Ag8SnSe6 (Pmn21): calculated and measured properties

### Formation energy
| source | value | notes |
|---|---|---|
| rVV10 | -0.108 eV/atom | calculated |
| r²SCAN | -0.212 eV/atom | calculated |
| OFR2 | -0.158 eV/atom | calculated |
| PBEsol | -0.108 eV/atom | calculated |
| BEEF-vdW | -0.16 eV/atom | calculated |
| measured | -320 kJ/mol, or -0.221 eV per atom | formation enthalpy, from the EMF of concentration cells |

### Electron mass
| source | value | notes |
|---|---|---|
| r²SCAN | 0.097 m_e | calculated |
| measured | 0.2 m_e | 300 K, density-of-states mass from Seebeck and Hall data |

### Volume
| source | value | notes |
|---|---|---|
| PET-MAD-S 1.6 (machine-learned potential) | 23.31 Å³/atom | calculated |
| rVV10 | 24.08 Å³/atom | calculated |
| PBE | 24.05 Å³/atom | calculated |
| BEEF-vdW | 24.94 Å³/atom | calculated |
| PET-OMAD-S (machine-learned potential) | 22.04 Å³/atom | calculated |
| OFR2 | 22.46 Å³/atom | calculated |
| r²SCAN | 23.23 Å³/atom | calculated |
| PBEsol | 22.14 Å³/atom | calculated |
| measured | 22.80 Å³/atom | diffraction |